| compound | symmetry | system | functional | result | lab value |
|---|---|---|---|---|---|
| MoRh<sub>8</sub> | I4/mmm | -2% biaxial strain in the (001) plane | DFT-PBEsol | mean atomic volume 13.5 Å^3/atom | - |
| MgIn<sub>2</sub>Se<sub>2</sub>S<sub>2</sub> | C2 | - | DFT-r2SCAN | calculated bandgap 1.84 eV | - |
| ordered Hf<sub>0.75</sub>Zr<sub>0.25</sub>Se<sub>0.75</sub>Te<sub>1.25</sub> | P3m1 | at 4 GPa | vdW-DF-cx | calculated bandgap 0.00 eV | - |
| Sn2SeTe | - | sheet | evGW0@r²SCAN | calculated smallest direct gap 1.727 eV | - |
| TiCoPtAl | Pmma | - | vdW-DF-C09 | calculated bandgap 0.00 eV | - |
| In<sub>2</sub>WO<sub>6</sub> | I-42m | - | LAK | formation energy -2.12 eV per atom | - |
| Co<sub>2</sub>PdCu<sub>2</sub> | C2/m | spins up-up-down | DFT-r2SCAN | magnetic moment 0.28 μB/atom | - |
| ScAgO2 | P3m1 | - | DFT-r2SCAN | mean atomic volume 13.1 Å^3/atom | - |
| GeV2C2Sn | I-4m2 | - | DFT-HSE06 | formation energy 0.52 eV per atom | - |
| Heusler MnCo<sub>2</sub>Si | Fm-3m | +1% biaxial strain in the (111) plane | DFT-r2SCAN | magnetic moment 1.25 μB/atom | unstrained MnCo2Si (L2_1 Heusler, Fm-3m): saturation moment per atom 1.242 μB (5 K, SQUID magnetometry) |
| SiP<sub>2</sub>O<sub>7</sub> | P6<sub>3</sub>/m | +1% biaxial strain in the (0001) plane | revTPSS | calculated smallest direct gap 6.139 eV | - |
| NbNi<sub>8</sub> | I4/mmm | - | SevenNet-l3i5 (machine-learned potential) | G<sub>Hill</sub> 64.89 GPa; aggregate Young's modulus Y (VRH) 175.0 GPa; elastic constant C<sub>11</sub> 298.4 GPa; elastic constant C<sub>12</sub> 115.2 GPa; elastic constant C<sub>13</sub> 163.6 GPa; elastic constant C<sub>33</sub> 251.0 GPa | - |